DFT results

BiNaTe2 (No. 141) by r2SCAN meta-GGA => lattice constant a 6.313 Å, lattice constant c 13.03 Å, density 6.230 g/cm³, mean distance to the nearest neighbour 3.139 Å, mean distance from Na to its 6 nearest neighbours 3.234 Å
Bi2Se2Te, 2D form, double layer, interlayer rotation 180°, Se at the Bi top site by PBE+D3(BJ) => lattice constant a 4.206 Å, mean distance to the nearest neighbour 2.942 Å, height between the outermost atoms 17.18 Å, spacing of the two layers' centres 9.877 Å
InBSb2 (P-4m2) by r2SCAN meta-GGA => lattice constant a 4.095 Å, lattice constant c 6.191 Å, density 5.903 g/cm³, mean distance to the nearest neighbour 2.486 Å, mean distance from In to its 4 nearest neighbours 2.763 Å
Al2AsP (No. 160) by DFT (PBEsol) => lattice constant a 3.939 Å, lattice constant c 19.30 Å, density 3.070 g/cm³, mean distance to the nearest neighbour 2.392 Å, mean distance from Al to its 4 nearest neighbours 2.413 Å
TaW3 (No. 166) by r2SCAN meta-GGA => lattice constant a 9.028 Å, lattice constant c 2.772 Å, density 18.65 g/cm³, mean distance to the nearest neighbour 2.765 Å, mean distance from Ta to its 8 nearest neighbours 2.767 Å
Se2SnZn, 2D form, 2L, parallel, top-layer Se over bottom-layer Zn by PBE+D3(BJ) => lattice constant a 4.002 Å, mean distance to the nearest neighbour 2.564 Å, height between the outermost atoms 12.73 Å, spacing of the two layers' centres 7.855 Å
face-centered cubic Pt by DFT (PBEsol) => lattice constant a 3.917 Å, density 21.56 g/cm³, mean distance to the nearest neighbour 2.770 Å, mean distance from Pt to its 12 nearest neighbours 2.770 Å [observed: a = 3.924 Å (fcc), density = 21.45 g/cm³ (native platinum)]
SnS2, sheet, two layers, turned 180°, S over Sn by PBE+D3(BJ) => lattice constant a 3.666 Å, mean distance to the nearest neighbour 2.584 Å, height between the outermost atoms 8.817 Å, spacing of the two layers' centres 5.853 Å
Ge2SiSn (No. 115) by DFT (PBE) => lattice constant a 4.159 Å, lattice constant c 5.932 Å, density 4.727 g/cm³, mean distance to the nearest neighbour 2.514 Å, mean distance from Sn to its 4 nearest neighbours 2.641 Å
α-Zr (P63/mmc) by DFT (PBEsol) => lattice constant a 3.184 Å, lattice constant c 5.122 Å, density 6.736 g/cm³, mean distance to the nearest neighbour 3.153 Å, mean distance from Zr to its 12 nearest neighbours 3.168 Å [observed: a = 3.231 Å (α, hP2), density = 6.506 g/cm³ (hexagonal, 293 K)]
TaS2, sheet, two layers, parallel, S over a hollow by PBE+D3(BJ) => lattice constant a 3.306 Å, mean distance to the nearest neighbour 2.469 Å, height between the outermost atoms 9.118 Å, spacing of the two layers' centres 5.980 Å
hexagonal BiNa3 (No. 194) by DFT (PBEsol) => lattice constant a 5.407 Å, lattice constant c 9.622 Å, density 3.789 g/cm³, mean distance to the nearest neighbour 3.161 Å, mean distance from Bi to its 11 nearest neighbours 3.349 Å [observed: a = 5.459, c = 9.674 Å (Na3As type), density = 3.7 g/cm³ (hexagonal, calculated density)]